Calculated properties

| compound | symmetry | case | theory | remark | V/N [A^3/atom] | measured |
|---|---|---|---|---|---|---|
| monoclinic As1 Ga3 O12 P2 | C2 | biaxial ε_∥ = +1.6%, (001) plane | PBEsol | - | 13.6 | - |
| tetragonal Cu1 Sc1 Se2 | I-42d | - | PBE | - | 24.8 | - |
| Hf3NbN2 | Amm2 | - | PBEsol | - | 14.6 | - |
| monoclinic Mo1 Nb1 Se4 | Cm | - | rev-vdW-DF2 | - | 20.9 | - |
| BaIn4Si3 | P4/mmm | - | PET-MAD-S 1.6 (machine-learned potential) | doubtful: it relaxed to a cell whose proportions differ from the given one's by over 8% | 25.6 | - |
| monoclinic Ge1 O7 Sc2 Si1 | Cm | P = 4 GPa | MACE-MPA-0 (machine-learned potential) | - | 12.0 | - |
| orthorhombic Ba1 O3 Ti1 | Amm2 | - | MACE-MPA-0 (machine-learned potential) | - | 13.5 | volume = 12.85 Å³/atom (diffraction) |
| orthorhombic Ge4 Si3 Sn1 | Amm2 | - | PBE | - | 23.8 | - |
| tetragonal N3 Sc2 Y1 | I4/mmm | - | rev-vdW-DF2 | - | 12.6 | - |
| PdWS2Se2 | P2/m | - | rev-vdW-DF2 | - | 20.2 | - |
| hexagonal Ga1 Mn1 Pt1 | P63/mmc | - | PET-OMat-S (machine-learned potential) | - | 15.1 | volume = 15.08 Å³/atom (diffraction) |
| tetragonal Ge1 O8 Sn3 | I-42m | biaxial ε_∥ = +1.2%, (001) plane | rigid-ion Morse (force field) | - | 11.4 | - |
| cubic Cu3 Se4 Ta1 | P-43m | - | PBE | - | 23.6 | - |
| H4AsF | P63mc | - | r²SCAN+D4 | - | 26.5 | - |
| monoclinic Hg2 Mg1 Se6 Zn3 | Cc | - | PBE | - | 26.7 | - |
| trigonal S1 Sb3 Se2 | P-3m1 | - | PBEsol | - | 23.9 | - |
| nitratine (NaNO3) | R-3c | P = 4 GPa | PET-OMat-S (machine-learned potential) | - | 11.6 | NaNO3 (R-3c) at ambient pressure: volume = 12.48 Å³/atom (293 K, diffraction) |
| cubic Au1 Nb1 O6 Sr2 | Fm-3m | - | MACE-MPA-0 (machine-learned potential) | - | 14.1 | - |
| In2GaAlO6 | Cm | - | SevenNet-0 (machine-learned potential) | - | 12.3 | - |
| GeTiO3 | R-3 | - | rev-vdW-DF2 | - | 14.1 | - |
| CrB-type YSi | Cmcm | +2.4% biaxial strain in the (100) plane | PBE | - | 22.4 | - |
| Ta2Si2CGe3 | Cmm2 | - | PBE | - | 16.6 | - |
| W4SeS7 | Cm | -1.2% biaxial strain in the (100) plane | PET-OMat-S+D3(BJ) (machine-learned potential) | - | 17.6 | - |
| orthorhombic O12 Sr4 Ti3 Zr1 | Pmmm | P = 6 GPa | PBEsol | - | 12.0 | - |
| trigonal C2 Si1 Ti1 | P3m1 | - | PBE | - | 11.8 | - |
| rhombohedral Ga1 P1 | R-3m | - | GFN1-xTB (tight binding) | - | 23.5 | Ga1 P1 (F-43m): volume = 20.24 Å³/atom (diffraction) |
| tetragonal Co3 Fe1 Ni3 Pt1 | P-4m2 | - | EAM (force field) | - | 11.3 | - |
| tetragonal C1 Fe4 Sn1 Ti2 | P4/mmm | - | PET-OMat-S (machine-learned potential) | - | 11.9 | - |
| orthorhombic Hf1 Si4 Ta1 Ti2 | Pmmm | P = 12 GPa | MACE-MPA-0 (machine-learned potential) | - | 14.4 | - |
| LuCrO3 | Pnma | at 9 GPa | PET-OMat-S+D3(BJ) (machine-learned potential) | not the ground state | 10.3 | - |
| monoclinic Br2 Cl3 F3 | Cm | -3.6% [010] uniaxial strain | PBE+D3(BJ) | - | 21.3 | - |
| Ga2PAs | P3m1 | - | PBE | - | 22.6 | - |